| compound | space group | case | theory | remark | result | lab value |
|---|---|---|---|---|---|---|
| Al2Ga2S5Se | C2 | +1.5% biaxial strain in the (001) plane | r2SCAN | - | electron effective mass m* 0.47 m_0 | - |
| CO2-III | - | at 0.5 GPa | HSE06+BSE | - | lowest direct exciton binding energy 4.783 eV; n(589 nm) with excitonic effects 1.516 | CO2 (solid, Pa-3) at ambient pressure: refractive index = 1.41 (at 589 nm) |
| Sr3MgO4 | Pm-3m, #221 | - | HSE06 | - | calculated smallest valence-to-conduction band gap at the same k-point 3.544 eV | - |
| LiCoN | Pmn2_1, #31 | - | SevenNet-0 (machine-learned potential) | - | lowest optical-branch frequency at the BZ center (negative for an imaginary mode) 114.7 cm⁻¹ | - |
| Sr2AsBr | R-3m, #166 | on the lattice of Sr2AsCl | r2SCAN | - | compression modulus 39 GPa | - |
| YIrAl | P-62m | - | HSEsol | - | D(E) averaged from about 0.2 eV below to about 0.2 eV above E_F 0.567 states/eV per atom | - |
| CdZrN2 | I41/amd | - | PBEsol | - | lowest optical-branch frequency at the BZ center (negative for an imaginary mode) -57.99 cm⁻¹; average electronic part of the relative permittivity 10.75; directionally averaged long-wavelength refractive index 3.279 | - |
| BeCdGeO4 | I-4 | - | r2SCAN+D3(BJ) | - | enthalpy of formation -2.06 eV/atom | - |
| Sn4SSe2Te | R3m, #160 | - | LDA | - | average volume per atom 26.1 Å3/atom | - |
| Sr2Au6Pb | Fm-3m, #225 | - | PET-MAD-S 1.6 (machine-learned potential) | - | average volume per atom 25.0 Å3/atom | - |
| V2W3Sn | Cmmm, #65 | - | PET-OMat-S (machine-learned potential) | - | enthalpy of formation 0.24 eV/atom | - |
| Ge4Sn4S2Te5Se | P2/m, #10 | +1.5% biaxial strain in the (001) plane | PET-OMAD-S (machine-learned potential) | - | average volume per atom 26.1 Å3/atom | - |
| β-Nb2C | - | +3.38% shear strain between [11-20] and [1-100] | r2SCAN | - | average nearest-neighbor distance ⟨d_NN⟩ 2.172 Å; minimum distance from Nb to its nearest neighbors 2.164 Å; first-shell Nb bond distance (max.) 2.234 Å | - |
| TaNbN | Cm, #8 | -0.75% biaxial strain in the (001) plane | r2SCAN | doubtful | E_strained − E_unstrained 2.250 meV/atom | - |
| Ir3Pd | Pmmn, #59 | - | PBEsol | - | compression modulus 333 GPa | - |
| LaLi3Al2 | P6/mmm, #191 | +0.5% uniaxial strain along [11-20] | r2SCAN | doubtful: the cells may differ in a second way, such as a distortion that only some of them made, so their differences needn't come from the stated change | D(E) averaged from about 0.2 eV below to about 0.2 eV above E_F 0.626 states/eV per atom | - |
| 9R-BaSiO3 | - | - | PBEsol | - | electron effective mass m* 0.42 m_0 | - |
| CS2 | Pa-3 | -0.8% biaxial strain in the (001) plane | HSE06+D3 | - | calculated energy gap 4.39 eV | - |
| Sr2FeNbO6 | Fm-3m, #225 | - | HSE06 | - | maximum spin magnetic moment on a single atom 4.229 Bohr magnetons | - |
| TaRh | P4/nmm | - | r2SCAN | - | D(E) averaged from about 0.2 eV below to about 0.2 eV above E_F 0.843 states/eV per atom | - |
| Nb3ZnIn2 | P4/mmm, #123 | at 9 GPa | PET-OMAD-S (machine-learned potential) | - | average volume per atom 16.8 Å3/atom | - |
| Mn2N | Pnnm, #58 | - | MS0 | - | D(E) averaged from about 0.2 eV below to about 0.2 eV above E_F 0.486 states/eV per atom; spin polarization near the Fermi level -10.20 %; maximum spin magnetic moment on a single atom 2.444 Bohr magnetons | Mn2N (orthorhombic, Pbcn): ordered moment = 1.6 μB (for Mn, 120 K) |
| V2Se3 | C2/m | +0.8% uniaxial strain along [010] | rVV10 | - | average volume per atom 20.3 Å3/atom | - |
| γ-Si3N4 | Fd-3m | - | HSE06 | - | average volume per atom 8.2 Å3/atom | Si3N4 (P63/m): volume = 10.42 Å³/atom (diffraction) |
| Tl2TeO4 | I4/mmm, #139 | - | LMBJ | - | harmonic average of the effective mass of holes over crystal directions 0.907 m_0 | - |
| CoPd2 | Immm, #71 | +2.25% biaxial strain in the (001) plane | PBEsol | - | unit-cell parameter a 2.740 Å; length of lattice vector b 3.785 Å; length of lattice vector c 7.931 Å; mass per unit volume 10.97 g/cm³; average nearest-neighbor distance ⟨d_NN⟩ 2.621 Å; minimum distance from Co to its nearest neighbors 2.666 Å | - |
| Fe5Si | P-62m, #189 | on the lattice of Ni5Si | MVS | - | D(E) averaged from about 0.2 eV below to about 0.2 eV above E_F 0.851 states/eV per atom; spin polarization near the Fermi level -64.93 %; maximum spin magnetic moment on a single atom 2.546 Bohr magnetons | - |
| MgIrRuMnC | Pmmm, #47 | - | LDA | not the ground state | enthalpy of formation -0.03 eV/atom | - |
| Al5Ga2P6As | R3m | at 2 GPa | SCAN+rVV10 | - | calculated energy gap 1.54 eV | - |
| CrFe5Al2 | I4/mmm, #139 | - | PET-OMat-S (machine-learned potential) | - | modulus of rigidity (Hill average) 105.5 GPa; Hill-averaged Young's modulus 260.6 GPa; elastic modulus C11 335.5 GPa; elastic modulus C12 41.00 GPa; elastic modulus C13 120.7 GPa; elastic modulus C33 244.2 GPa | - |
| ZrSn4S4Se6 | P3m1, #156 | - | PET-OMat-S+D3(BJ) (machine-learned potential) | - | elastic modulus C44 8.70 GPa; Poisson's ratio (Hill) 0.249 | - |
| ordered Hf0.5Zr0.5Ga | C2, #5 | -4.5% biaxial strain in the (100) plane | r2SCAN | doubtful | first-shell Hf bond distance (max.) 3.014 Å | - |